First-principles data

WC gives ZrFe2SrO6 (P4/mmm, No. 123) a DOS within ~0.2 eV of EF of 0.479 states/eV per atom, a spin polarization around the Fermi energy of -59.40 % and a largest local spin magnetic moment μ_spin of 2.089 μB.

PET-OMAD-S+D3(BJ) (machine-learned potential) gives LuNaTe2 (R-3m, No. 166) a G_Hill of 19.05 GPa, an isotropic Young's modulus in the Voigt–Reuss–Hill (VRH) scheme of 48.52 GPa, a single-crystal elastic constant C11 of 65.65 GPa, a single-crystal elastic constant C12 of 19.12 GPa, a single-crystal elastic constant C13 of 23.99 GPa and a single-crystal elastic constant C33 of 56.16 GPa.

mBEEF gives AlNbTi2 (P4/mmm, No. 123) a formation enthalpy of -0.24 eV per atom.

evGW@r²SCAN gives BaPbHgO2Br2 (Cm) a computed E_gap of 4.56 eV.

r2SCAN gives Ni (Fm-3m, No. 225) an average volume per atom of 10.5 Å3/atom. When it is measured, the volume is 10.94 Å³/atom (293 K, diffraction).

r2SCAN predicts that Sr2ZrPbO6 (R3) (remark: doubtful) has a direction-averaged hole mass mh (harmonic mean) of 1.155 m_0.

LDA gives Y2Pd6Al (C2/m) (remark: doubtful: it includes the strain energy of another functional's geometry) a formation enthalpy of -0.85 eV per atom.

HSEsol predicts that Zn3FeY4 (P4/mmm, No. 123) (remark: doubtful: the cell isn't fully relaxed) has a computed E_gap of 0.00 eV.

PBEsol gives Hg5Ta (P4/mmm, No. 123) (on the lattice of TaAu5) a DOS within ~0.2 eV of EF of 0.505 states/eV per atom.

PBEsol predicts that InGa2Al3Sb6 (R3) (remark: doubtful: the gap is so narrow that the bands may be inverted) has an average electron effective mass of 0.04 m_0.

HSE06 gives ZnLi2SiS2Te2 (C2, No. 5) an optical absorption threshold at 10 per micron of 3.499 eV, a power reflection coefficient at 589 nm of 18.93 %, a n(589 nm) of 2.540, an imaginary refractive index (589 nm) of 0.000, a n(193 nm) of 2.414 and an imaginary refractive index (193 nm) of 1.458.

MACE-MPA-0 (machine-learned potential) predicts that RuSr2Se4 (I4/mmm, No. 139) has a bulk elastic modulus of 50 GPa.